Computed values

When HfTi7O16 (space group P1) is calculated with GFN1-xTB (tight binding), the atomic volume is 9.8 Å³ per atom.
We ran HSE06 on Zn2CrO4 (space group C2/c) and found that its atomic volume is 14.4 Å³ per atom.
When Ti7C2N5 (space group C2/m) (at 8 GPa) is calculated with PBEsol, the atomic volume is 9.2 Å³ per atom.
When ScHfN (space group P-6m2) is calculated with r2SCAN, the atomic volume is 15.4 Å³ per atom.
When C11H15CuCl2N2O2 (space group P1, No. 1) is calculated with r2SCAN+D3(BJ)-ATM, the atomic volume is 9.7 Å³ per atom.
We ran r2SCAN on FeLuSi (space group Cmcm, No. 63) (remark: doubtful: it relaxed to a cell whose proportions differ from the given one's by over 8%) and found that its atomic volume is 16.6 Å³ per atom.
When Ca4HgSn2 (space group R-3m) is calculated with r2SCAN, the atomic volume is 31.4 Å³ per atom.
When Zr2B3 (space group Cmcm, No. 63) is calculated with PET-MAD-S 1.6 (machine-learned potential), the atomic volume is 11.6 Å³ per atom.
When delafossite CuScO2 (space group R-3m, No. 166) (+4.5% equibiaxial strain in (11-20)) is calculated with PET-MAD-S 1.6 (machine-learned potential), the atomic volume is 13.5 Å³ per atom. As measured, unstrained CuScO2 (R-3m) has a volume of 12.75 Å³/atom (diffraction).
When SnNi2Y2 (space group Immm, No. 71) is calculated with MACE-MPA-0 (machine-learned potential), the atomic volume is 20.1 Å³ per atom.
When AuNb8 (space group I4/mmm, No. 139) (-1% equibiaxial strain in (001)) is calculated with r2SCAN, the atomic volume is 17.8 Å³ per atom.
When C6H22Br4N2Sn (space group P-1, No. 2) (at 1 gigapascals) is calculated with PET-MAD-S 1.6+D3(BJ) (machine-learned potential), the atomic volume is 10.6 Å³ per atom.
When PbSrCu2Lu2S6 (space group Amm2, No. 38) (-0.75% axial strain in the [100] direction) is calculated with HSE06, the atomic volume is 21.1 Å³ per atom.
When Bi2Sr3 (space group P-3m1, No. 164) is calculated with PET-MAD-S 1.6 (machine-learned potential), the atomic volume is 41.2 Å³ per atom.
When Sc8Te3Se (space group Amm2, No. 38) is calculated with r2SCAN, the atomic volume is 21.9 Å³ per atom.
When Pt2TiS2Se4 (space group P3m1, No. 156) (at 1.5 gigapascals) is calculated with r2SCAN+D3(BJ), the atomic volume is 19.9 Å³ per atom.
We ran PET-OMat-S (machine-learned potential) on NbPd2 (space group Immm) (+2.4% biaxial strain in the (001) plane) and found that its atomic volume is 16.5 Å³ per atom.
We ran r2SCAN-L on SnTe3 (space group P4/nmm, No. 129) and found that its atomic volume is 32.5 Å³ per atom.
When Au5La (space group P6/mmm, No. 191) is calculated with PET-OMat-S (machine-learned potential), the atomic volume is 21.5 Å³ per atom.
We ran r2SCAN+rVV10 on TaS2 (space group Fmm2, No. 42) (input cell in Fmm2, No. 42) and found that its atomic volume is 19.8 Å³ per atom. When TaS2 (P63/mmc) is measured, the volume is 19.18 Å³/atom (diffraction).
When urea (CH4N2O) (at 1 gigapascals) is calculated with HSE06+D3, the atomic volume is 8.4 Å³ per atom. In experiments on CH4N2O (P-421m) at ambient pressure, the volume is 9.07 Å³/atom (12 K, diffraction).
When ZnMgSc6O2 (space group Fm-3m, No. 225) is calculated with r2SCAN, the atomic volume is 17.2 Å³ per atom.
When Se2S (space group P1, No. 1) (-1.2% equibiaxial strain in (001)) is calculated with r2SCAN+D3(BJ), the atomic volume is 29.0 Å³ per atom.
We ran HSE06 on Ti10ON (space group P-1, No. 2) (+1% axial strain in the [001] direction) and found that its atomic volume is 14.8 Å³ per atom.